Computed values

With r²SCAN, we obtain for substitutional Li on the Hg site (Li_{Hg}) in Hg2ZnTe3 (C2, monoclinic) (1 in 8) a substitution energy of -0.83 eV.
Calculations on AlIn3P4 (P-43m, cubic) with PBE+D4 yield a volume of 24.1 A^3/atom.
Calculations on the (1 1 0) surface plane of sodium iron trifluoride (NaFeF3) (Cmcm, orthorhombic) (9.0 Å film) with r2SCAN+rVV10 yield a magnetization M of 0.80 μB per atom.
With SevenNet-l3i5 (machine-learned potential), we obtain for Mg3Zn2O5 (R-3m, rhombohedral) a VRH shear modulus G of 77.99 GPa, an aggregate Young's modulus Y (VRH) of 200.1 GPa, a stiffness matrix element C11 of 273.0 GPa, a stiffness matrix element C12 of 97.85 GPa, a stiffness matrix element C13 of 88.68 GPa and a stiffness matrix element C33 of 285.8 GPa.
With PBE+D3(BJ), we obtain for the (11-20) surface of CdHgBe2S4 (P3m1) (3.7 Å film) an E_vac − E_VBM of 5.98 eV.
Calculations on a neutral Se-on-S antisite defect (Se_{S}) in Cd2SSe (P3m1, trigonal) (36-atom cell, from the pure elements) with PBEsol yield a defect formation enthalpy ΔHf of 0.11 eV.
With r²SCAN, we obtain for alpha-cobaltous sulfate a maximum spin magnetic moment on a single atom of 2.574 μB. In experiments on it, the ordered moment is 3.3 μB (α, for Co, 4.2 K).
Calculations on NaAlGe (P4/nmm, tetragonal) with PBE yield a DOS within ~0.2 eV of EF of 0.141 states/eV per atom.
With PBEsol, we obtain for the (1 0 0) surface plane of hafnium zirconate (HfZrO4) (C2/m, monoclinic) (17.7 Å film) (remark: doubtful: the cells may differ in a second way, such as a distortion that only some of them made, so their differences needn't come from the stated change) a calculated lowest direct band-gap energy E_dir of 3.741 eV.
Calculations on a 2D sheet of SbGaSe2Te (Cm, monoclinic) (2 layers) with PBE+D3(BJ) yield an energy of cleavage of 0.43 J/m^2.
With GFN1-xTB (tight binding), we obtain for Ga3AlAs3Sb (Pmm2) a VRH shear modulus G of 26.74 GPa and an aggregate Young's modulus Y (VRH) of 69.63 GPa.
Calculations on the (11-20) surface of Ga3PAs2 (P3m1) (9.9 Å film) with PBEsol yield an electron affinity χ of 4.32 eV.
Calculations on a 2D sheet of HfSn3S8 (P-3m1, trigonal) (2 layers) with LDA yield an electron affinity χ of 6.11 eV.
Calculations on substitutional Si on the C site (Si_{C}) (site 4 of 4) in Ta6NbC7 (R-3m, rhombohedral) (14.3% Si) with PBEsol yield a DOS within ~0.4 eV of EF of 0.408 states/eV per atom.
Calculations on a (0 1 0)-oriented GaAl2P2As surface (Imm2, orthorhombic) (3.9 Å film) with HSE06@PBE yield an E_vac − E_VBM of 6.11 eV.
With PBEsol, we obtain for Ti substituting for V in rock-salt VC (Fm-3m) (25% Ti) a DOS within ~0.4 eV of EF of 0.480 states/eV per atom.
Calculations on a 2D sheet of thallium monoiodide (TlI) with LDA yield an E_vac − E_VBM of 5.28 eV.
Calculations on a (1 0 0)-oriented AgCu2Sn surface (Pmmn, orthorhombic) (6.6 Å film) with PBEsol yield a surface energy per unit area of 0.97 J/m^2.
Calculations on substitutional Bi on the Te site (Bi_{Te}) in W2Se3Te (P3m1, trigonal) (1 in 4) with MACE-MPA-0+D3(BJ) (machine-learned potential) yield a substitution energy of 0.53 eV.
Calculations on a (1 1 0)-oriented Zn3SO2 surface (Cmc2_1, orthorhombic) (15.3 Å film) with HSE06@PBE yield an E_vac − E_VBM of 7.51 eV.
Calculations on the (0 0 1) surface plane of rubidium fluoride (RbF) (Fm-3m, cubic) (8.2 Å film) with PBEsol yield an E_vac − E_VBM of 5.45 eV.
Calculations on a 2D sheet of InB2N3 with PBE yield a calculated largest energy gap near the Fermi level of 3.332 eV and a calculated HOMO-LUMO energy gap ΔEHL of 3.332 eV.
Calculations on a (1 0 0)-oriented La3Ni2B2N3 surface (I4/mmm, tetragonal) (7.4 Å film) with PET-OMat-S (machine-learned potential) yield a surface energy per unit area of 1.22 J/m^2.
With PBEsol, we obtain for a neutral Sc vacancy defect (Vac_{Sc}) in GaScO3 (R32, rhombohedral) (40-atom cell) an average outward movement of the atoms coordinating the defect site of 0.211 Å and a largest displacement of a host atom of 0.403 Å.
Calculations on α-aluminum(III) oxide (R-3c, rhombohedral) with PBEsol yield a lattice parameter a of 4.780 Å and a unit-cell parameter c of 13.03 Å. Measurements on it find a = 4.758 Å (sapphire).
With PBE, we obtain for a (11-20)-oriented Ga2CS surface (R3m, rhombohedral) (7.0 Å film) an E_vac − E_VBM of 5.20 eV.
With HSE06, we obtain for the (11-20) surface of ScTlS2 (P63/mmc) (9.3 Å film) an electron affinity χ of 2.57 eV.
With PBE, we obtain for substitutional B on the C site (B_{C}) (next to 3 Hf and 3 Ta) in HfTa2C3 (P-3m1, trigonal) (1 in 12) a DOS within ~0.4 eV of EF of 0.271 states/eV per atom.
With PBE, we obtain for a neutral native O interstitial (O_{i}) in GaAlO3 (Cm, monoclinic) (30-atom cell, from the pure elements) (remark: doubtful: it includes the strain energy of another functional's geometry) a defect formation enthalpy ΔHf of 2.39 eV.
Calculations on a neutral Se vacancy defect (Vac_{Se}) (2-fold site) in LiPSe2 (Cc, monoclinic) (under +2.4% of biaxial strain in the (100) plane (on the ordered crystal's own axes), 32-atom cell, from the pure elements) with PBE yield a defect formation enthalpy ΔHf of 0.99 eV.
With PBEsol+D3, we obtain for substitutional Mg on the Al site (Mg_{Al}) in spinel cadmium aluminum sulfide (6.25% Mg) a calculated largest energy gap near the Fermi level of 2.421 eV and a calculated HOMO-LUMO energy gap ΔEHL of 0.000 eV. Measurements on undoped CdAl2S4 (I-4) find a band gap of 3.82 eV (single crystal, 295 K, transmittance and reflectance).
Calculations on RbAgB2F8 (Amm2, orthorhombic) with PBEsol yield a volume of 15.9 A^3/atom.